crystal  space group  case  method  atomic volume [Å3/atom]  experiment
V3Ir5  Amm2  -  DFT (r2SCAN)  14  -
Al3BP3As  Pmm2  -  DFT (PBEsol)  18  -
Ag₂GeS₂Te  Cmc2₁  -  DFT (PBEsol)  24  -
La₃LuO₆  P3m1  under 10 GPa pressure  DFT (PBEsol)  14  -
orthorhombic beryllium silicon nitride  Pna2₁  under 10 GPa pressure  PET-OMat-S (machine-learned potential)  8  BeSiN2 (Pna21) at ambient pressure: volume 8.36 Å³/atom (diffraction)
In₃GaP₄  P-4m2  -  DFT (LDA)  24  -
Hg₂Zn₂SSe₃  R3m  -  MACE-MPA-0 (machine-learned potential)  26  -
MgLaZn2Ga  I-4m2  -  PET-OMat-S (machine-learned potential)  21  -
TiGeO₄  Cmmm  under 5 GPa pressure  DFT (LDA)  10  -
Si₃CGe₂  I-4m2  -1.2% strain applied along the [110] axis  optPBE-vdW  18  -
Ba2Ga4Te3Se5  Pm  -  PET-OMat-S (machine-learned potential)  33  -
ZrTaRu₂  Fm-3m  -  DFT (r2SCAN)  16  -
SnGe₃C₂  Cm  under 8 GPa pressure  hybrid DFT (HSE06)  15  -
Cd₅S₃SeTe  Imm2  -  PET-OMAD-S (machine-learned potential)  27  -
Ba₂CuAgGe₆  Amm2  -  MACE-MPA-0 (machine-learned potential)  23  -
CdZn₃Se₃Te  P3m1  -  HISS  25  -
MgAg₂SiSe₄  I-42m  +1.5% strain applied along the [001] axis  DFT (r2SCAN)  25  -
LaZnGa₃  I4mm  -  vdW-DF3-opt1  19  -
CeZn2GaAl  Imm2  -  PET-OMat-S (machine-learned potential)  19  -
Si₂CN₄  Aea2  +2.4% strain applied along the [100] axis  GFN1-xTB (tight binding)  14  -
KCs₄CuO₂Se  P4/mmm  -  hybrid DFT (HSE06)  35  -
CsKGa₂S₄  I422  -  r2SCAN-L  26  -
K₂SeI₄  I4/mmm  -  DFT (LDA)  38  -
Na₂PH  I4mm  -  DFT (r2SCAN)  20  -
NbCuIn₂  P4/mmm  -  DFT (PBEsol)  18  -
SrCa2As2  P-3m1  -1.2% biaxial strain in the (0001) plane  PET-OMat-S (machine-learned potential)  31  -
SbN₉  R-3  under 8 GPa pressure  r2SCAN+D3(BJ)  12  -
Mo3Rh2Co  P-6m2  -  mBEEF  14  -
PdAl  R-3m  -  MS-B86bl  14  -
CdHfN2  R-3m  -  DFT (PBEsol)  12  -
magnesium metagermanate ilmenite  -  +3% (10-10) biaxial strain  OFR2  10  unstrained MgGeO3 (R-3): volume 9.67 Å³/atom (diffraction)
SrAuNiZn  R3m  -  BEEF-vdW  23  -